orthorhombic AgTlTe in Pnma, #62, +1.6% biaxial strain in the (001) plane by DFT-r2SCAN => volume 28.7 Å³/atom; vs experiment: unstrained AgTlTe (Pnma): volume 27.63 Å³/atom (diffraction)
moissanite-6H (SiC), -0.5% biaxial strain in the (10-10) plane by PBEsol+D3(BJ) => volume 10.1 Å³/atom; vs experiment: unstrained SiC (6-layer polytype, P63mc): volume 10.36 Å³/atom (diffraction)
orthorhombic ZnPt2In in Pmm2, #25, +1% biaxial strain in the (010) plane by rMS-RPBEl => volume 16.1 Å³/atom
tetragonal B2PAs in P-4m2, #115 by MACE-MPA-0 (machine-learned potential) => volume 12.7 Å³/atom
alpha-Li2O by rigid-ion Morse (force field) => volume 8.2 Å³/atom; vs experiment: volume 8.22 Å³/atom (diffraction)
Ge5Si3 in Cm, +1% biaxial strain in the (010) plane by DFT-r2SCAN => volume 22.0 Å³/atom
Ca2Co4B4ON in Cmmm, -1.2% uniaxial strain along [100] by CHGNet 0.3.0 (machine-learned potential) => volume 10.6 Å³/atom
orthorhombic Sc3Ir3Rh3AlGa2 in Imm2, #44 by DFT-PBEsol => volume 14.7 Å³/atom
w-BN in P6_3mc, #186 by DFT (LDA) => volume 5.8 Å³/atom; vs experiment: BN (F-43m): volume 5.91 Å³/atom (diffraction)
orthorhombic Au3Zn2Al in Cmmm, #65, at 2.5 GPa by DFT-HSE06 => volume 15.6 Å³/atom
orthorhombic LaSeCl in Pmmn, #59 by rVV10 => volume 30.1 Å³/atom
rhombohedral Zr2CrN in R-3m, #166 by DFT-HSE06 => volume 17.0 Å³/atom
Y3N2 in R-3m by vdW-DF3-opt1 => volume 18.1 Å³/atom
monoclinic ordered Sn0.2Si0.4Ge0.4 in Cm, #8, at 1 GPa by DFT-r2SCAN => volume 23.5 Å³/atom
hexagonal Ti3Co in P6_3/mmc, #194 by DFT-r2SCAN => volume 14.8 Å³/atom
1T-SiTe2 in P-3m1, +1% uniaxial strain along [11-20] by rVV10 => volume 28.8 Å³/atom